When SnBi (001) (Cmce, no. 64) (6.5 Å thin film) is calculated with DFT-PBE (remark: doubtful), the density of states within about 0.2 eV of the Fermi energy is 0.360 states/eV per atom.

When L10 NiFe is calculated with DFT (LDA), the density of states within about 0.2 eV of the Fermi energy is 0.608 states/eV per atom, the average electron speed at the Fermi level is 4.830 10⁵ m/s, the spin polarization near the Fermi level is -46.29 % and the maximum local spin moment is 2.709 μ_B. As measured, NiFe (alloy, Fm-3m) has an ordered moment of 2.6 μB (for Fe, neutron diffuse scattering).

When TiPtSe2Te2 (P3m1, no. 156) is calculated with r²SCAN+SOC, the density of states within about 0.2 eV of the Fermi energy is 0.339 states/eV per atom.

When hcp Zr (0001) (12.8 Å thin film) is calculated with WC, the density of states within about 0.2 eV of the Fermi energy is 1.246 states/eV per atom.